First-principles data

AlAs3In2 (No. 186) by HSE06 -> computed band gap 1.01 eV
ordered Ge0.25Si0.75O2 (No. 10) by r2SCAN -> elastic Debye temperature 1061 K
FePt (Pmma) by HSEsol -> volume 13.9 Å³ per atom [measured: FePt (P4/mmm): volume = 13.80 Å³/atom (diffraction)]
Cu3O6Sc2Y (No. 12) by revTPSS (remark: doubtful) -> hole mass (harmonic mean over directions) 3.829 m_e
Cs2TiBr5I (I4mm), -1% biaxial strain in the (110) plane by PBEsol -> volume 34.4 Å³ per atom
Co2GaY3 (No. 123), same cell size and shape as Sc3Co2Ga by HSE06 (remark: without LO-TO splitting) -> top optical phonon 231 cm⁻¹
HfNi2Si2 (No. 69) by HSEsol -> computed band gap 0.00 eV
MnRu3Si4Y2 (No. 21) by PBEsol+DMFT -> largest lasting moment of a d shell in the paramagnet 2.540 μB, largest instantaneous moment of a d shell 2.953 μB
ordered LiTa0.5Nb0.5Se3 (No. 146) by SCAN+rVV10 (remark: doubtful: the cell isn't fully relaxed) -> computed band gap 0.90 eV
stannite-type CdCu2GeTe4, at 1.5 GPa by MACE-MPA-0+D3(BJ) (machine-learned potential) (remark: without LO-TO splitting) -> top optical phonon 224 cm⁻¹
HfO3Sr (No. 148), (0001) biaxial strain, ε = +1% by PET-OMAD-S (machine-learned potential) -> energy relative to the unstrained cell 2.636 meV/atom, mean in-plane stress, positive in tension 2.874 GPa
LuO (No. 194) by PBEsol -> density of states within about 0.2 eV of the Fermi level 0.279 states/eV per atom, mean Fermi velocity 4.545 10⁵ m/s, Drude plasma energy (mean over directions) 5.122 eV, Drude plasma energy (in the basal plane) 3.865 eV, Drude plasma energy (along c) 6.989 eV, resistivity times mean free path, ρλ (mean over directions) 12.47 10⁻¹⁶ Ω m²
CaYZn4 (No. 71) by rev-vdW-DF2 -> computed band gap 0.00 eV
AlNb3Ru4 (No. 65) by HSE12 -> computed band gap 0.00 eV
Au2Ge2ScY (No. 156), (0001) biaxial strain, ε = +0.8% by HSE06 -> energy relative to the unstrained cell 1.959 meV/atom, mean in-plane stress, positive in tension 1.998 GPa
H2Na2S (No. 15) by PET-MAD-S 1.6 (machine-learned potential) -> energy of formation -0.72 eV per atom
ordered Cs1.5Rb0.5NiO2 (No. 38) by HSE06 -> mean distance from Rb to its 5 nearest neighbours 3.095 Å
Cu3RbSSe (No. 156) by PBEsol -> lowest optical phonon at the zone centre (negative if imaginary) 66.51 cm⁻¹
O2SSbY (No. 156) by RPA@r²SCAN -> energy of formation -2.21 eV per atom
NiPt2Zn (No. 123) by WC -> net moment 0.00 μB per atom
TaGaSeCl4 (C2) by rVV10 -> hole mass (harmonic mean over directions) 0.564 m_e, shear modulus (Hill average) 7.83 GPa, Young's modulus (Hill average) 20.60 GPa, Poisson's ratio (Hill average) 0.315
Cd4SSe2Te3Zn2 (No. 1), (100)-plane biaxial strain: +2%, cell clamped out of plane by PBEsol -> energy relative to the unstrained cell 7.853 meV/atom, mean in-plane stress, positive in tension 2.139 GPa
Li2MgSiTe4 (No. 121), -1% uniaxial strain parallel to [100] by HSE06 -> computed band gap 2.25 eV
Li2O3Zr (No. 65) by HSE06 -> volume 10.7 Å³ per atom
ZrSnPtS6 (P3m1) by HSE06+D3(BJ) -> energy of formation -0.98 eV per atom
Ca2CuMg3 (No. 166) by AM05 -> energy of formation -0.05 eV per atom
ordered Mg0.25Hg0.5Zn0.25Te (No. 160) by PBE0 -> computed smallest direct gap 1.345 eV
Cd2CuPt3 (No. 164) by PBEsol -> elastic constant C33 284.7 GPa, elastic constant C44 46.58 GPa, Poisson's ratio (Hill average) 0.369, longitudinal speed of sound in a polycrystal 4.053 km/s, transverse speed of sound in a polycrystal 1.848 km/s, elastic Debye temperature 248.3 K
NbO6Sr2Y (No. 12) by PBEsol -> energy of formation -3.22 eV per atom
AcLu3O6 (No. 8) by PBEsol -> mean electronic relative permittivity 4.653, long-wavelength refractive index (mean over directions) 2.157
F6InNaTi (No. 149) by r2SCAN (remark: doubtful: two programs disagree under PBEsol) -> lattice constant c 5.531 Å
AsSeBr (P21/m) by CAM-B3LYP -> computed band gap 3.88 eV